1. β-O₂Sb (C2/c, No. 15): DFT-r2SCAN shear modulus μ 74.7 GPa, tensile modulus 180 GPa, Poisson's coefficient ν 0.21, ρ 6.61 g/cm³, hydrostatic bulk modulus 94.9 GPa, universal anisotropy index A^U 1.1 [experiment: bulk modulus 105 GPa (powder, 296 K, synchrotron XRD in a diamond anvil cell); O2Sb (cervantite, Pna21): density 6.64 g/cm³]
2. PbS (Pnma): r2SCAN+rVV10 shifted to the HSE06 gap index of refraction along a at a wavelength of 589 nm 3.85, index of refraction for b-polarized light (589 nm) 4.47, RI at 589 nm (along c) 4.37 [experiment: PbS (Fm-3m): refractive index 4.1, refractive index 4 (at 1000 nm)]
3. FrNpSe2 (P63/mmc): r2SCAN+rVV10 computed E_g^dir 0.84 eV, computed energy gap including spin-orbit interaction 0.44 eV
4. Ni8Si2B (C2/m): DFT-r2SCAN V/N 10.2 Å³ per atom
5. Mg14ZnMnO16 (Pmmm): r2SCAN+U shifted to the HSE06 gap n_∞ 1.74, high-frequency dielectric constant 3.03, n at 589 nm 1.76, long-wavelength birefringence 0.010, birefringence value (Δn) at λ = 589 nm 0.012, V-number 55
6. Mo3Zn3N (Fd-3m): DFT-r2SCAN perceptual lightness L* 80, colour parameter a* 0.00, CIELAB b* 3, CIELAB chroma C* 3
7. K₂NdPmTe₄ (P2/m, No. 10): r2SCAN+rVV10 ⟨V_Bader⟩(K) 22.3 Å^3, ⟨V_Bader⟩(Nd) 21.5 Å^3, ⟨V_Bader⟩(Pm) 20.9 Å^3, ⟨V_Bader⟩(Te) 51.6 Å^3
8. Fe5Rh (C2/m): DFT-r2SCAN d_NN(Fe–Fe) 2.47 Å, Fe–Rh nearest-neighbor distance 2.54 Å